Calculated properties

| Crystal | Space group | Case | experimental value | Theory | Remark | Result |
|---|---|---|---|---|---|---|
| SiGe | P3m1, trigonal | - | - | BLYP | - | enthalpy of formation 0.03 eV atom⁻¹ |
| Lu2Ni12P7 (lutetium nickel phosphide) | P-6, hexagonal | +1.5% (0001) biaxial strain | - | PBEsol | - | DOS within ~0.4 eV of EF 0.530 states/eV per atom; E_strained − E_unstrained 5.343 meV per atom; mean in-plane stress σ∥ (positive = tensile) 4.389 GPa |
| GdTl9Se2Te4 | I4/m, tetragonal | - | - | PBE+U | - | enthalpy of formation -0.68 eV atom⁻¹ |
| CrBiMoSb3 (chromium bismuth molybdenum antimonide) | Pm, monoclinic | under uniaxial strain of +1.2% in the [100] direction | - | MACE-MPA-0 (machine-learned potential) | - | V/N 24.2 Å^3/atom |
| Sr2HfSnO6 | Fm-3m | at 6 GPa | - | r2SCAN | - | electron band mass 0.37 m0 |
| ScInGa2O6 (scandium indium gallium oxide) | Cm, monoclinic | -1% (001) biaxial strain | - | PBE | - | lattice parameter along the a axis 12.77 Å; unit-cell edge length b 3.205 Å; c 6.169 Å; theoretical density 5.330 g/cm^3; mean NN distance 1.951 Å; shortest O nearest-neighbour distance 1.902 Å |
| Fe3Si (iron silicide) | Fm-3m, cubic | - | volume = 11.24 Å³/atom (diffraction) | r2SCAN | doubtful | V/N 11.1 Å^3/atom |
| InGa3P4 (indium gallium phosphide) | Cm, monoclinic | +2.4% (100) biaxial strain | - | PBEsol | - | calculated band gap 0.80 eV |
| double perovskite Sr2GaTaO6 | Fm-3m, cubic | - | - | RPBE | - | calculated lowest direct bandgap 4.061 eV |
| intermetallic Mn6GaSn | P-6m2, hexagonal | - | - | r2SCAN | - | DOS within ~0.2 eV of EF 0.825 states/eV per atom; spin polarization around the Fermi energy -18.54 %; maximum spin magnetic moment on a single atom 2.475 μB |
| SnO2 | P6222 | - | SnO2 (P42/mnm): band gap = 3.5 eV (approximate) | PBE+D3(BJ) | - | calculated band gap 1.89 eV |
| AgSbSe2 | P4/mmm, tetragonal | under uniaxial strain of -0.75% in the [110] direction | - | PBEsol | - | V/N 22.5 Å^3/atom |
| intermetallic NbMoIrAg | Pmm2, orthorhombic | - | - | PBE | doubtful: it includes the strain energy of another functional's geometry | enthalpy of formation 0.08 eV atom⁻¹ |
| InGaAlN3 (indium gallium aluminum nitride) | P3m1, trigonal | - | - | PBE0 | - | calculated band gap 2.67 eV |
| Cu2In2S3Se | C2 | +0.5% uniaxial strain along [010] | - | r2SCAN | - | V/N 22.0 Å^3/atom |
| WC-type WN | - | -0.5% (11-20) biaxial strain | - | PBEsol | - | lowest Γ-point phonon frequency excluding acoustic modes (imaginary reported as negative) 489.4 1/cm |
| tetragonal LaOCl | P4/nmm | - | volume = 19.47 Å³/atom (293 K, diffraction) | LAK | - | V/N 20.2 Å^3/atom |
| In2AlP2As | P3m1, trigonal | external pressure of 2 GPa | - | HSE06@PBE | - | calculated lowest direct bandgap 1.709 eV |
| intermetallic CuNiSn | I4/mmm, tetragonal | - | - | PET-OMat-S (machine-learned potential) | - | stiffness matrix element C44 62.91 GPa; Poisson's ratio (Hill) 0.323; aggregate compressional wave velocity VP 4.546 km/s; isotropic aggregate VS 2.327 km/s; elastic-constant Debye temperature TD 314.4 K |
| CeCu2SiGe | I4mm | - | - | PBEsol | - | maximum spin magnetic moment on a single atom 0.224 μB |
| KScPb2S6 (potassium scandium lead sulfide) | Amm2, orthorhombic | - | - | PBEsol | - | calculated band gap 0.50 eV |
| intermetallic LaSn2 | Cmmm, orthorhombic | - | - | PBE+D3(BJ) | - | DOS within ~0.2 eV of EF 0.489 states/eV per atom |
| CaCu2O2 (calcium copper oxide) | I4_1/amd, tetragonal | external pressure of 5 GPa | - | PBE | - | V/N 12.8 Å^3/atom |
| GeSc2Te4 | I-4m2, tetragonal | - | - | PBE | - | theoretical density 5.430 g/cm^3; mean NN distance 2.916 Å; lattice parameter along the a axis 5.922 Å; c 11.74 Å; average Sc-site bond length (6 nearest neighbors) 2.944 Å |
| TaSnSe4 | P2/m | on the lattice of TaSnS4 | - | PBE+D3(BJ) | - | calculated band gap 0.00 eV |
| YScN2 (yttrium scandium nitride) | P4/mmm, tetragonal | - | - | PBEsol | - | Hill-averaged shear modulus GH 140.9 GPa; Hill-averaged Young's modulus 337.7 GPa; stiffness matrix element C11 372.4 GPa; stiffness matrix element C12 93.75 GPa; stiffness matrix element C13 90.91 GPa; stiffness matrix element C33 380.7 GPa |
| Al4PAs2Sb | Amm2, orthorhombic | - | - | PBEsol | doubtful: it includes the strain energy of another functional's geometry | enthalpy of formation -0.34 eV atom⁻¹ |
| BiSb3Se3Te3 | - | sheet, +2.4% biaxial strain in its plane | - | PBE | doubtful | electron affinity χ 4.65 eV |
| intermetallic MnAu | Pm-3m, cubic | uniaxial strain ∥ [001]: +1%, transverse dimensions constant | - | PBE | - | net spin moment 0.00 μB/atom |
| GeBiSb3Te7 | P3m1, trigonal | - | - | rev-vdW-DF2 | - | V/N 32.0 Å^3/atom |
| Fe3O4 (iron oxide) | Fd-3m, cubic | - | saturation moment per atom = 0.57 μB (inverse spinel) | TPSS | not the ground state | net spin moment 0.86 μB/atom |
| Na2AgAl3O6 | C2/c | - | - | r2SCANh | doubtful: it includes the strain energy of another functional's geometry | energy difference ΔE with respect to the C2/m arrangement having 67% dissimilar-atom pairs -7.229 meV per atom |